{"formula": "C8H9NOS", "sg": "No. 2", "xc": "GW (G₀W₀@r²SCAN)", "calculated band gap [eV]": 6.0}
{"formula": "InGa4P4Sb", "sg": "No. 8", "xc": "GAM", "calculated band gap [eV]": 1.0}
{"formula": "AgF2", "sg": "No. 64", "case": "(010) in-plane biaxial strain of +1.5%", "experiment": "unstrained AgF2 (alpha-AgF2, Pbca): band gap = 2.2 eV (ceramic, spectroscopic ellipsometry)", "xc": "HSE06+D3(BJ)", "calculated band gap [eV]": 0.0}
{"formula": "LaAu4In3", "sg": "No. 123", "xc": "r²SCAN+rVV10", "calculated band gap [eV]": 0.0}
{"formula": "TaVSe4", "sg": "P2/m", "xc": "MS1", "calculated band gap [eV]": 0.0}
{"formula": "PbZrN2", "sg": "No. 122", "xc": "r²SCANh", "calculated band gap [eV]": 0.8}
{"formula": "Ga4AlInN6", "sg": "No. 146", "case": "(11-20) in-plane biaxial strain of +1%", "xc": "hybrid DFT (HSE06)", "calculated band gap [eV]": 2.9}
{"formula": "Sn3S2Te4", "sg": "No. 156", "xc": "hybrid DFT (HSE06)", "calculated band gap [eV]": 0.0}
{"formula": "ZrSn2S2Se4", "sg": "No. 8", "case": "pressure: 2 GPa", "xc": "HSE06+D3", "calculated band gap [eV]": 0.9}
{"formula": "Cu2HgGeSe3Te", "sg": "No. 40", "xc": "hybrid DFT (HSE06)", "calculated band gap [eV]": 0.3}
{"formula": "AgPd2Zn", "sg": "No. 225", "case": "relaxed from I4/mmm", "xc": "r²SCAN+SOC", "calculated band gap [eV]": 0.0}
{"formula": "alpha-Bi", "case": "(10-10) in-plane biaxial strain of +2%", "experiment": "unstrained Bi (R-3m): smallest direct gap = 0.01 eV (semimetal, gap at L point, approximate)", "xc": "hybrid DFT (HSE06)", "calculated band gap [eV]": 0.0}
{"formula": "Sc3Hf2ZrIr6", "sg": "No. 65", "xc": "hybrid DFT (HSE06)", "calculated band gap [eV]": 0.0}
{"formula": "β-InSe", "sg": "P63/mmc", "case": "started as P63/mmc", "experiment": "band gap = 1.34 eV (single crystal, 17 K, optical absorption edge)", "xc": "r²SCAN+D3(BJ)", "calculated band gap [eV]": 0.9}
{"formula": "Cd6S3Se2Te", "sg": "R3m", "xc": "hybrid DFT (HSE06)", "calculated band gap [eV]": 0.8}
{"formula": "B4Al3NAs6", "sg": "No. 160", "xc": "hybrid DFT (HSE06)", "calculated band gap [eV]": 0.0}
{"formula": "Ga5Al3NSb7", "sg": "No. 25", "xc": "vdW-DF2", "calculated band gap [eV]": 0.0}
{"formula": "Al3BP4", "sg": "No. 160", "xc": "DFT (PBEsol)", "calculated band gap [eV]": 1.0}
{"formula": "LaY3Co2In2", "sg": "No. 8", "case": "under biaxial strain of +2% in the (001) plane, other dimensions fixed", "xc": "WC", "calculated band gap [eV]": 0.0}
{"formula": "SnGaH5", "sg": "No. 71", "xc": "DFT (r2SCAN)", "calculated band gap [eV]": 0.0}
{"formula": "CdZr2Mo", "sg": "No. 123", "xc": "AM05", "calculated band gap [eV]": 0.0}
{"formula": "CuAg6Sn2", "sg": "No. 189", "xc": "DFT (PBEsol)", "calculated band gap [eV]": 0.0}
{"formula": "defect chalcopyrite CdAl2Se4", "sg": "I-4", "experiment": "band gap = 3.07 eV (single crystal, 85 K, transmittance and reflectance)", "xc": "HSE06@PBE", "calculated band gap [eV]": 3.0}
{"formula": "ordered InAs0.5P0.5", "sg": "No. 123", "case": "+2.25% shear, axes [001] and [110]", "xc": "DFT (r2SCAN)", "calculated band gap [eV]": 0.0}
{"formula": "SnGe11", "sg": "No. 21", "case": "(010) in-plane biaxial strain of -0.5%", "xc": "hybrid DFT (HSE06)", "calculated band gap [eV]": 0.5}
{"formula": "C10H8Cl2AgI2N2", "sg": "No. 2", "case": "(001) in-plane biaxial strain of -2.4%", "xc": "HSE06+D3(BJ)", "calculated band gap [eV]": 0.0}
{"formula": "Nb2MoS4Se2", "sg": "No. 187", "xc": "hybrid DFT (HSE06)", "calculated band gap [eV]": 0.0}
{"formula": "Pt2Si", "sg": "P-62m", "xc": "SCAN+rVV10", "calculated band gap [eV]": 0.0}
{"formula": "CoPdZrSi2", "sg": "C2", "xc": "hybrid DFT (HSE06)", "calculated band gap [eV]": 0.0}
{"formula": "ScPt7", "sg": "No. 225", "xc": "MN12-SX", "calculated band gap [eV]": 0.0}
{"formula": "Y2Mn2Ga2B", "sg": "No. 12", "xc": "HISS", "remark": "doubtful: it relaxed to a cell whose proportions differ from the given one's by over 8%", "calculated band gap [eV]": 0.0}
{"formula": "Pb2MgGeS4", "sg": "No. 25", "xc": "hybrid DFT (HSE06)", "calculated band gap [eV]": 0.5}